DFT results

LiMgBr₃ in C2/m, no. 12 by DFT-HSE06 => computed least direct gap 5.57 eV, computed band gap with spin-orbit coupling 5.40 eV, computed least direct gap with spin-orbit coupling 5.40 eV
CrSiSe3 in R-3 by DFT-HSE06 => computed least direct gap 2.37 eV
BeSeO₄·4H₂O in Cmce, no. 64 by DFT-HSE06 => computed least direct gap 6.34 eV, computed band gap with spin-orbit coupling 6.34 eV
LiSbO₃ in Pnna, no. 52 by DFT-HSE06 => computed least direct gap 4.28 eV, computed band gap with spin-orbit coupling 4.29 eV, computed least direct gap with spin-orbit coupling 4.29 eV
Mg2MnTa2O8 in C2/c by DFT-HSE06 => computed least direct gap 4.44 eV, computed band gap with spin-orbit coupling 4.38 eV
Rb₂Al₂O(PO₄)₂ in P1̄, no. 2 by DFT-HSE06 => computed least direct gap 6.90 eV, computed band gap with spin-orbit coupling 6.72 eV
BaIr(PO4)2 in C2/m by DFT-HSE06 => computed least direct gap 1.64 eV
K₄NaH₅ in R3̄m, no. 166 by DFT-HSE06 => computed least direct gap 4.50 eV, computed band gap with spin-orbit coupling 4.46 eV
Na₃Er₃TeS₈ in R3̄m, no. 166 by DFT-r2SCAN (remark: 4f levels left out) => computed least direct gap 2.28 eV, computed band gap with spin-orbit coupling 2.02 eV, computed least direct gap with spin-orbit coupling 2.22 eV
KLi3TiO4 in P-1 by DFT-HSE06 => computed least direct gap 6.52 eV, computed band gap with spin-orbit coupling 6.45 eV
Sr2SnSeS3 in Ama2 by DFT-HSE06 => computed least direct gap 3.36 eV, computed band gap with spin-orbit coupling 3.18 eV, computed least direct gap with spin-orbit coupling 3.28 eV
Bi₄MnTe₇ in C2/m, no. 12 by DFT-HSE06 => computed least direct gap 1.23 eV
Ba3YSb3 in C2/c by r²SCAN+rVV10 => computed least direct gap 0.73 eV, computed band gap with spin-orbit coupling 0.48 eV
BaAg₂SnSe₄ in I222, no. 23 by DFT-HSE06 => computed least direct gap 1.12 eV, computed band gap with spin-orbit coupling 0.86 eV, computed least direct gap with spin-orbit coupling 1.13 eV; vs experimental value: band gap 1.42 eV (298 K, diffuse reflectance)
Li2CaMnI6 in R3 by DFT-HSE06 => computed least direct gap 4.31 eV, computed band gap with spin-orbit coupling 3.93 eV
C6H6O4 in P21/m by DFT-HSE06 => computed least direct gap 5.74 eV, computed band gap with spin-orbit coupling 5.74 eV
MnCr₂O₄ in Fd3̄m, no. 227 by DFT-HSE06 => computed least direct gap 3.98 eV; vs experimental value: band gap 2.5 eV (single crystal, 10 K, optical conductivity onset from reflectivity)
K6Br2Cl3F in C2/m by DFT-HSE06 => computed least direct gap 5.92 eV, computed band gap with spin-orbit coupling 5.83 eV
3R-WS₂ in R3m, no. 160 by GW (G0W0@r²SCAN) => computed least direct gap 2.32 eV, quasiparticle weight at valence top 0.77, quasiparticle weight at conduction bottom 0.78, computed band gap with spin-orbit coupling 1.44 eV, computed least direct gap with spin-orbit coupling 2.06 eV; vs experimental value: smallest direct gap 2.06 eV (3R, 77 K, A exciton transition energy, exciton binding not added), optical gap 2.07 eV (3R)
α-CrPO4-type SrCo₂Fe(PO₄)₃ by r²SCAN+U => computed least direct gap 1.80 eV
SrCa₄P₈ in C2/m, no. 12 by GW (G0W0@r²SCAN) => computed least direct gap 2.16 eV, quasiparticle weight at valence top 0.75, quasiparticle weight at conduction bottom 0.78, computed band gap with spin-orbit coupling 2.16 eV, computed least direct gap with spin-orbit coupling 2.16 eV
K2CeCl8 in C2/m by DFT-HSE06 => computed least direct gap 3.00 eV, computed band gap with spin-orbit coupling 2.92 eV
C₁₃H₂₂O in P2₁, no. 4 by DFT-HSE06 => computed least direct gap 5.34 eV, computed band gap with spin-orbit coupling 5.34 eV
SrScOsO₆ in P312, no. 149 by DFT-r2SCAN => computed least direct gap 0.18 eV, computed band gap with spin-orbit coupling 0.00 eV